{"formula": "hexagonal Mo2AlN", "sg": "#194", "xc": "r2SCAN+rVV10", "mean atomic volume [Å³/atom]": 12.6}
{"formula": "trigonal LaCu3P2", "sg": "#164", "xc": "DFT-r2SCAN", "mean atomic volume [Å³/atom]": 16.0}
{"formula": "trigonal AlBNSb", "sg": "#156", "xc": "rVV10", "mean atomic volume [Å³/atom]": 14.8}
{"formula": "tetragonal ZrPt2Ni", "sg": "#139", "xc": "DFT-r2SCAN", "mean atomic volume [Å³/atom]": 15.3}
{"formula": "orthorhombic Ag2Al", "sg": "#65", "case": "+0.5% uniaxial strain parallel to [010]", "xc": "EAM (force field)", "remark": "doubtful: it relaxed to a cell whose proportions differ from the given one's by over 8%", "mean atomic volume [Å³/atom]": 16.8}
{"formula": "GeSe2", "sg": "Fdd2", "xc": "PET-OMat-S+D3(BJ) (machine-learned potential)", "mean atomic volume [Å³/atom]": 29.0}
{"formula": "orthorhombic RuGa2", "sg": "#70", "xc": "DFT-HSE06", "mean atomic volume [Å³/atom]": 14.0}
{"formula": "tetragonal Th2CrSnN2As2", "sg": "#115", "xc": "DFT-r2SCAN", "mean atomic volume [Å³/atom]": 20.2}
{"formula": "BaCaSeTe", "sg": "P21/m", "case": "Pm order with 50% unlike pairs", "xc": "DFT-PBEsol", "mean atomic volume [Å³/atom]": 33.0}
{"formula": "LaZn2GaAl", "sg": "Imm2", "case": "at 2 GPa", "xc": "DFT-r2SCAN", "mean atomic volume [Å³/atom]": 19.1}
{"formula": "tetragonal MgPt2Al", "sg": "#123", "xc": "DFT-PBEsol", "mean atomic volume [Å³/atom]": 14.9}
{"formula": "trigonal Li2WF6", "sg": "#149", "xc": "MACE-MPA-0 (machine-learned potential)", "remark": "doubtful: it relaxed to a cell whose proportions differ from the given one's by over 8%", "mean atomic volume [Å³/atom]": 12.0}
{"formula": "hexagonal TaW4MoN6", "sg": "#187", "case": "under biaxial strain of +1.5% in the (11-20) plane", "xc": "DFT-r2SCAN", "mean atomic volume [Å³/atom]": 10.5}
{"formula": "BaPbGe2O6", "sg": "Fm-3m", "xc": "WC", "mean atomic volume [Å³/atom]": 11.7}
{"formula": "chalcopyrite silver aluminium telluride", "case": "under biaxial strain of -1.5% in the (100) plane", "xc": "DFT-PBEsol", "mean atomic volume [Å³/atom]": 29.5, "experimental value": "unstrained AgAlTe2 (I-42d): volume = 29.31 Å³/atom (diffraction)"}
{"formula": "trigonal ZrTaSe2Te2", "sg": "#164", "case": "under 1.5 GPa pressure", "xc": "r2SCAN+D3(BJ)", "mean atomic volume [Å³/atom]": 25.1}